First-principles data

SbCl<sub>3</sub>·H<sub>2</sub>O (space group P2<sub>1</sub>/m) by r2SCAN+D4 => V/N 19.9 Å^3/atom
monoclinic germanium monoarsenide by rev-vdW-DF2 => V/N 23.7 Å^3/atom
SrCoOSe (space group R3m) by r2SCAN+rVV10 => V/N 20.1 Å^3/atom
LiTiO<sub>2</sub> (space group I4<sub>1</sub>/a) by r2SCAN+U => V/N 9.5 Å^3/atom
LaMgPd (space group P-62m) by r²SCAN => V/N 24.0 Å^3/atom
Tl3HgTeO5 (space group P-1) by r2SCAN+rVV10 => V/N 18.2 Å^3/atom
ZnIn<sub>4</sub>P<sub>4</sub>S (space group R3m) by r2SCAN+rVV10 => V/N 24.4 Å^3/atom
La<sub>5</sub>Pb<sub>3</sub>Se (space group P6<sub>3</sub>/mcm) by r²SCAN => V/N 32.9 Å^3/atom
KMo<sub>2</sub>F<sub>7</sub> (space group Fm-3m) by HSE => V/N 13.7 Å^3/atom
KH2PO4 (space group Cm) by r2SCAN0 => V/N 12.6 Å^3/atom [observed: KH2PO4 (Fdd2): volume = 11.85 Å³/atom (diffraction)]
Cu3Mo2Cl9 (space group R32) by r2SCAN+rVV10 => V/N 24.5 Å^3/atom
Sr<sub>2</sub>LuO<sub>2</sub>(BO<sub>3</sub>) (space group Pm) by HSE => V/N 14.4 Å^3/atom